Computed values

compound & space group & case & functional & remark & result & measured \\
\hline
FeSe & P63/mmc, hexagonal & keeping the MnSe lattice & HSE06 & - & calculated bandgap 0.00 eV & - \\
RbLiSO & P3m1, trigonal & - & revTPSS & - & atomic volume 23.2 Å³/atom & - \\
Ba2ZrTiO6 & Fm-3m, cubic & - & HSE06 & - & calculated bandgap 3.91 eV & Ba2ZrTiO6 (alloy, Pm-3m): band gap 3.3 eV (diffuse reflectance) \\
alpha-quartz SiO2 & - & ε = +2% along [0001], all other strain components zero & PBEsol & - & lowest optical-branch frequency at the BZ center (negative for an imaginary mode) 113.1 cm⁻¹; mean clamped-ion dielectric constant 2.456 & unstrained SiO2 (α-quartz, P3121): electronic permittivity 2.4 \\
alpha-alane (AlH3) & - & pressure: 1.5 GPa & HSE06@PBE & - & calculated bandgap 3.60 eV & AlH3 (R-3c) at ambient pressure: optical gap 3.72 eV (powder, UV-vis diffuse reflectance absorption edge) \\
ZrN & P63/mmc, hexagonal & - & PBEsol & doubtful & DOS near EF (about ±0.2 eV) 0.410 states/eV per atom; average vF 6.327 10⁵ m/s & - \\
GdPtHgCd & F-43m, cubic & - & r²SCAN & - & DOS near EF (about ±0.2 eV) 0.539 states/eV per atom; average vF 7.367 10⁵ m/s; spin polarization near EF 6.15 %; maximum atom-resolved spin moment 7.104 μ_B & - \\
SrPbZr2O6 & Pmm2, orthorhombic & - & HSE06@PBE & - & calculated smallest valence-to-conduction band gap at the same k-point 4.737 eV & - \\
CdSn3O4 & - & sheet, on the lattice of MgSn3O4 & PBEsol+U & doubtful & valence band maximum below the vacuum level 5.36 eV & - \\
Mg2ZnPAs & P3m1 & - & PBEsol+D3 & doubtful: it includes the strain energy of another functional's geometry & formation enthalpy -0.51 eV atom⁻¹ & - \\
B2 NiAl & Pm-3m & at 4.5 GPa & LDA & - & atomic volume 11.1 Å³/atom & NiAl (Pm-3m) at ambient pressure: volume 11.96 Å³/atom (diffraction) \\
NaLaHf2O6 & I-42m & - & SevenNet-0 (machine-learned potential) & - & atomic volume 13.5 Å³/atom & - \\
Ta2W2Mo & I4mm, tetragonal & (001)-plane biaxial strain: +2% & PET-OMat-S (machine-learned potential) & - & E_strained − E_unstrained 15.74 meV/atom; avg. in-plane stress (+ = tension) 7.397 GPa & - \\
rutile SnO2 & P42/mnm & - & PET-MAD-S 1.6 (machine-learned potential) & without LO-TO splitting & highest-frequency Γ mode without LO–TO splitting 758 cm⁻¹ & highest zone-centre phonon 781 cm⁻¹ (Raman) \\
CrFePt3Ni3 & P-4m2, tetragonal & - & MS2 & - & DOS near EF (about ±0.2 eV) 0.824 states/eV per atom; spin polarization near EF 29.38 %; maximum atom-resolved spin moment 3.275 μ_B & - \\
Ba2TiNbO6 & P4/mmm, tetragonal & pressure: 10 GPa & AM05 & - & atomic volume 12.5 Å³/atom & - \\
wurtzite InP & - & - & PBE & - & GH 31.34 GPa; polycrystalline Young's modulus (Hill) 80.18 GPa; C11 105.9 GPa; C12 43.19 GPa; C13 31.40 GPa & InP (F-43m): shear modulus 33 GPa, Young's modulus 89 GPa \\
MgZnO2 & Pmn21 & -1% biaxial strain in the (001) plane & PBE+D3(BJ) & - & calculated smallest valence-to-conduction band gap at the same k-point 1.853 eV & MgZnO2 (alloy, P63mc): band gap 4.5 eV (film) \\
zinc-blende ScN & F-43m, cubic & - & PBEsol & - & energy relative to the rock-salt phase 385.8 meV/atom & - \\
Ge3Si5 & Amm2, orthorhombic & (100)-plane biaxial strain: +2% & SevenNet-0 (machine-learned potential) & - & atomic volume 22.0 Å³/atom & - \\
NbTaAl6 & Cmmm & - & MACE-MPA-0 (machine-learned potential) & - & formation enthalpy -0.39 eV atom⁻¹ & - \\
PbHfO3 & P4mm & - & PBE & - & formation enthalpy -2.58 eV atom⁻¹ & - \\
MgGeO2 & P4mm & - & rev-vdW-DF2 & - & atomic volume 14.4 Å³/atom & - \\
NaZnHF2 & Pmmm, orthorhombic & pressure: 5 GPa & HSE06@PBE & - & calculated smallest valence-to-conduction band gap at the same k-point 6.162 eV & - \\
SnTiSi2O8 & Pmmm & on the lattice of SnGeSi2O8 & PBE & - & average nearest-neighbor distance 1.848 Å; average of the 6 shortest interatomic distances from the Ti site 1.924 Å & - \\
B5P3As2 & R3m & - & PBEsol & - & hole eff. mass (directional harmonic avg.) 0.261 m_e; GH 146.9 GPa; polycrystalline Young's modulus (Hill) 336.2 GPa; C11 366.8 GPa; C12 61.27 GPa & - \\
Sr2Pb2ZrSnTi2O12 & I4mm, tetragonal & (110)-plane biaxial strain: -3% & PBEsol & - & E_strained − E_unstrained 23.70 meV/atom; avg. in-plane stress (+ = tension) -10.30 GPa & - \\
CdZn4STe4 & Imm2, orthorhombic & - & PBE+D3(BJ) & doubtful: it includes the strain energy of another functional's geometry & formation enthalpy -0.44 eV atom⁻¹ & - \\
PdNi3Al4 & P4/mmm, tetragonal & - & r²SCAN & - & formation enthalpy -0.74 eV atom⁻¹ & - \\
In2AlSb3 & I-4m2, tetragonal & - & PBEsol & - & atomic volume 32.6 Å³/atom & - \\
EuCd2P2 & P-3m1 & at 6 GPa & PBEsol & - & maximum atom-resolved spin moment 6.549 μ_B & - \\
λ-MnO2 & - & - & r²SCAN & - & magnetization M 1.00 Bohr magnetons per atom & - \\